First-principles data

formula; symmetry; system; method; remark; result; experiment
tin cadmium selenide (SnCd3Se4); I4/mmm; biaxially strained by -2% in the (001) plane; DFT (PBEsol); -; V/N 22.6 A^3/atom; -
zirconium tantalum molybdenum sulfide (ZrTaMo2S8); Pmm2; biaxially strained by -1% in the (010) plane; hybrid DFT (HSE06); -; mean density of states in a window of roughly ±0.4 eV centred on E_F 0.280 states/eV per atom; -
zirconium molybdenum selenide (ZrMoSe4); Cm; keeping the TiMoSe4 lattice; HSE06+D3(BJ); -; calculated energy gap 0.00 eV; -
Zn2AuAl intermetallic; P4/mmm; -; DFT (r2SCAN); -; V/N 15.5 A^3/atom; -
ordered Hf0.2Zr0.8N; I4/mmm; biaxially strained by +2.25% in the (110) plane; DFT (PBEsol); -; calculated energy gap 0.00 eV; -
TaPt5 intermetallic; C2/m; -; r²SCAN+rVV10; -; V/N 15.4 A^3/atom; -
Cu2TiTe3; P21/m; -; r²SCAN+D3(BJ); doubtful: it includes the strain energy of another functional's geometry; heat of formation -0.45 eV per atom; -
ordered W0.5Mo0.5; Fd-3m; -; rev-vdW-DF2; -; calculated energy gap 0.00 eV; -
chromium nitride (Cr2N); I4_1/amd; -; DFT (LDA); -; mean density of states in a window of roughly ±0.2 eV centred on E_F 0.985 states/eV per atom; -
RuNiPtIn intermetallic; F-43m; -; hybrid DFT (HSE06); doubtful: it includes the strain energy of another functional's geometry; heat of formation -0.05 eV per atom; -
Rb2PbCl4; C2/m; -; hybrid DFT (HSE06); doubtful: it relaxed to a cell whose proportions differ from the given one's by over 8%; calculated E_g (direct) 4.464 eV; -
Mn2GeCl6; C2/m; -; DFT (LDA); -; net magnetic moment μ 1.11 μ_B/atom; -
CdHg5S2Te4; P3m1; -; DFT (r2SCAN); -; "Hill shear modulus 13.51 GPa; Young's modulus (Voigt–Reuss–Hill average) 36.72 GPa; C11 66.01 GPa; C12 33.72 GPa; C13 29.73 GPa; C33 73.11 GPa"; -
magnesium molybdenum nitride (Mg3MoN4); Pmn2_1; biaxially strained by +0.75% in the (010) plane; DFT (PBEsol); doubtful; effective mass of electrons 2.63 m_0; -
otavite (CdCO3); -; -; vdW-DF2; -; V/N 12.5 A^3/atom; volume = 11.39 Å³/atom (diffraction)
lutetium gallium oxide (LuGaO3); Pm-3m; -; rSCAN; -; effective mass of electrons 0.50 m_0; -